Computed values

When trigonal Na2CoMnO4 (space group P-3m1) is calculated with DFT (PBE) (remark: doubtful), the net magnetic moment μ is 0.36 μB per atom.

We ran r2SCAN meta-GGA on Bi2FeScO6 (space group R3) and found that its net magnetic moment μ is 0.50 μB per atom.

We ran SCAN on Pb2TiCrO6 (space group P4/mmm) and found that its net magnetic moment μ is 0.20 μB per atom.

When LiFeS2O8 (space group C2/m) (at 4 GPa) is calculated with PBE+U, the net magnetic moment μ is 0.42 μB per atom.

When LiMn2S4 (space group Fd-3m) (-0.75% uniaxial strain along [110]) is calculated with DFT (PBE), the net magnetic moment μ is 0.72 μB per atom.

When spinel Ni2GeO4 ((001)-plane biaxial strain: +0.75%) is calculated with DFT (PBEsol), the net magnetic moment μ is 0.57 μB per atom.

We ran LAK on VTaO4 (space group I-4m2) (-2% biaxial strain in the (110) plane) and found that its net magnetic moment μ is 0.33 μB per atom.

When tetragonal MnCoNiAl (space group P4mm) (strained +2.25% in shear between [110] and [001]) is calculated with DFT (PBE), the net magnetic moment μ is 1.14 μB per atom. In the lab, unstrained MnCoNiAl (alloy, Pm-3m) shows a saturation moment per atom of 1.17 μB (0 K, VSM at 1.5 T).

We ran DFT (PBE) on orthorhombic NiAsP4 (space group Pna21) and found that its net magnetic moment μ is 0.00 μB per atom.

When tetragonal Fe2CoNi (space group P4/mmm) is calculated with DFT (PBEsol), the net magnetic moment μ is 1.93 μB per atom.

We ran DFT (PBE) on rhombohedral FeB5Si4 (space group R3m) and found that its net magnetic moment μ is 0.00 μB per atom.

When tetragonal MnFeNi6 (space group P4/mmm) is calculated with WC, the net magnetic moment μ is 1.22 μB per atom.

We ran DFT (PBEsol) on MnFe6Co (space group P4/mmm) (P4/mmm order with 100% unlike pairs) and found that its net magnetic moment μ is 2.07 μB per atom.

When Ca2FeVO6 (space group C2/m) is calculated with PBE+U, the net magnetic moment μ is 0.00 μB per atom.

When monoclinic BaAgVF7 (space group C2) is calculated with r2SCAN meta-GGA, the net magnetic moment μ is 0.10 μB per atom.

We ran DFT (PBE) on tetragonal BaMnGe (space group P4/nmm) ((001)-plane biaxial strain: -2.4%) and found that its net magnetic moment μ is 0.00 μB per atom.